First-principles data

With hybrid DFT (HSE06), we obtain for the (001) Nb4CrN5 surface (I4/m) (film thickness 6.5 Å) a magnetic moment of 0.3 μB/atom.

With DFT-PBEsol, we obtain for Ti4Ta4C7N (C2/m) (dopants close together) (remark: doubtful) an interaction energy of the pair (negative for attraction) of 0.141 eV.

With DFT (r2SCAN), we obtain for the (101) Sr2Sb2Te surface (I4/mmm) (film thickness 4.2 Å) a surface energy of 0.4 J/m2.

With r²SCAN+SOC, we obtain for the (110) surface of Ta4Mo5 (I4/mmm) (6.8 Å film) a density of states within about 0.2 eV of the Fermi level of 1.017 states/eV per atom.

Calculations on the (11-20) BaMgBiH surface (P3m1) (film thickness 12.0 Å) with DFT (r2SCAN) yield a calculated band gap of 1.6 eV.

Calculations on MnFe2MgN (P4/mmm) with DFT (r2SCAN) yield a transverse speed of sound in a polycrystal of 3.305 km/s and an elastic Debye temperature of 480.5 K.

Calculations on the (100) LaBS3 surface (P2_1/m) (film thickness 20.1 Å) with HISS yield an electron affinity of 3.6 eV.

With DFT (r2SCAN), we obtain for ScHfPt (Pnma) a density of states within about 0.4 eV of the Fermi level of 0.630 states/eV per atom.

With SCAN+rVV10, we obtain for Ti2NbMo5 (I4/mmm) a formation energy of -0.1 eV/atom.

Calculations on the neutral point defect V_Sr (next to 3 La, 12 Pt and 1 Sr) in Sr3LaPt8 (Cm) (36 atoms/cell) with DFT-PBEsol yield a density of states within about 0.4 eV of the Fermi level of 0.583 states/eV per atom.

With DFT (r2SCAN), we obtain for the (10-11) Pt2Te surface (P6_3/mmc) (film thickness 12.6 Å) a surface energy of 1.1 J/m2.

With DFT (r2SCAN), we obtain for the (110) Ag3Cu7 surface (P4mm) (film thickness 7.7 Å) a work function of 4.4 eV.

With DFT-PBEsol, we obtain for the (100) ordered PbS0.5Se0.5 surface (P4/nmm) (film thickness 13.0 Å) an electron affinity of 3.7 eV.

With PET-OMAD-S (machine-learned potential), we obtain for the point defect Lu_Ba in monoclinic Ba2BiTaO6 (substituted fraction x = 1/6) a substitution energy of 1.5 eV.

Calculations on the (110) Ti2Ni surface (I4/mmm) (film thickness 12.6 Å) with DFT-PBEsol yield a surface energy of 2.2 J/m2.

With DFT (LDA), we obtain for MnCr3Pt12 (Im-3m) a magnetocrystalline anisotropy (positive for an easy axis) of 0.000 meV/atom, a magnetocrystalline anisotropy per volume (positive for an easy axis) of 0.000 MJ/m³, an orbital moment of the most magnetic element of 0.071 μB, an energy of mixing from MnPt3 and CrPt3 in the Pm-3m structure of 3.624 meV/atom, a Poisson's ratio (Hill average) of 0.323 and a longitudinal speed of sound in a polycrystal of 4.803 km/s.

Calculations on Hf3IrAl3Si2 (P-62m) with DFT (r2SCAN) yield a volume of 16 Å³/atom.

Calculations on the neutral point defect Bi_Br in CsSrBiBr6 (P312) (27 atoms/cell) with EV93 yield a net spin moment of the cell of 2.001 μB and a largest spin moment on one atom of 0.875 μB.

With PBEsol+DMFT, we obtain for Y2FeAl6 (Fm-3m) a calculated band gap of 0.0 eV.

Calculations on ScAlO3 perovskite (Pnma) with DFT (r2SCAN) yield a volume of 9 Å³/atom. Measurements on it find a volume of 9.30 Å³/atom (283 K, diffraction).

Calculations on the (100) YTaGe surface (P4/nmm) (film thickness 8.0 Å) with hybrid DFT (HSE06) (remark: doubtful: it includes the strain energy of another functional's geometry) yield a surface energy of 1.9 J/m2.

Calculations on NbCoGe (F-43m) with RS-DDH yield a calculated widest gap near the Fermi level of 1.378 eV and a calculated gap between filled and empty levels of 1.378 eV.

With BEEF-vdW, we obtain for the (10-10) surface of Rh2NiZn3 (P-3m1) (3.6 Å film) a work function of 4.8 eV.

Calculations on YNbO4 (I4_1/amd) with TASK yield an electron effective mass of 1.08 m_e.